Simulation summary

Q: What does DFT (PBEsol) give for TiCo₅ (F4̄3m) (remark: doubtful)?
A: The average volume per atom is 11.4 Å³ per atom.

Q: What does r2SCAN meta-GGA give for Ca₂NiPdO₆ (R3) (remark: doubtful)?
A: The electron band mass is 4.61 m_0.

Q: What does optB88-vdW give for La₂IrO₅ (I4/m)?
A: The DOS within ~0.4 eV of EF is 0.606 states/eV per atom.

Q: What does DFT (PBEsol) give for V₃Co₂Pt (P4/mmm)?
A: The lowest ω_opt(Γ) (< 0 if imaginary) is 88.57 cm⁻¹.

When NaCrSe2 (R-3m) is measured, the volume is 20.50 Å³/atom (300 K, diffraction).
Q: What does WC give for NaCrSe₂ (P3̄m1)?
A: The average volume per atom is 20.4 Å³ per atom.

Task: estimate the HSE06 hybrid DFT result for Sr₃Mg₂Cu₂As₄ (P3̄m1).
Answer: a-axis length 4.348 Å, c-axis lattice parameter 15.99 Å, mass per unit volume 4.681 g/cm3 and average nearest-neighbour interatomic distance 2.753 Å

Task: estimate the WC result for CuTlSeS (P4̄).
Answer: DOS within ~0.4 eV of EF 0.196 states/eV per atom

Q: What does PET-OMat-S (machine-learned potential) give for ReZrSe₄ (Cmmm) (remark: without LO-TO splitting)?
A: The ω_max(Γ) is 249 cm⁻¹.

Q: What does rev-vdW-DF2 give for In₄S₂Se₃Te (Pm) (at 3 GPa)?
A: The average volume per atom is 24.6 Å³ per atom.

Q: What does rVV10 give for C₃H₃BrN₂O₃ (P2₁/m)?
A: The lowest ω_opt(Γ) (< 0 if imaginary) is 38.77 cm⁻¹.

Q: What does TPSS give for MgCd₂ZnTe₄ (P3m1) (remark: doubtful: it includes the strain energy of another functional's geometry)?
A: The formation energy is -0.52 eV per atom.

Task: estimate the r2SCAN meta-GGA result for RbInBiH (P3m1).
Answer: C33 21.48 GPa, C44 12.54 GPa, Hill-averaged Poisson ratio 0.239, longitudinal wave velocity of the polycrystalline aggregate 2.632 km/s, aggregate shear-wave velocity VS 1.542 km/s and elastic-constant Debye temperature TD 161.6 K

Task: estimate the GFN1-xTB (tight binding) result for InGa₂Al₃P₆ (P3m1) (remark: without LO-TO splitting).
Answer: ω_max(Γ) 399 cm⁻¹

Q: What does r²SCAN+D3(BJ) give for Te₂Se (R3m) (+1.2% isotropic strain within the (0001) plane)?
A: The average volume per atom is 31.2 Å³ per atom.

Q: What does HSE06 hybrid DFT give for TaW₂Al₅ (P4/mmm)?
A: The average volume per atom is 15.4 Å³ per atom.

Task: estimate the r2SCAN meta-GGA result for Ag2HgSiSe3Te (Cm) (+1.5% biaxial strain in the (010) plane, other dimensions held) (remark: doubtful: the gap is so narrow that the bands may be crossed or inverted).
Answer: computed bandgap energy 0.14 eV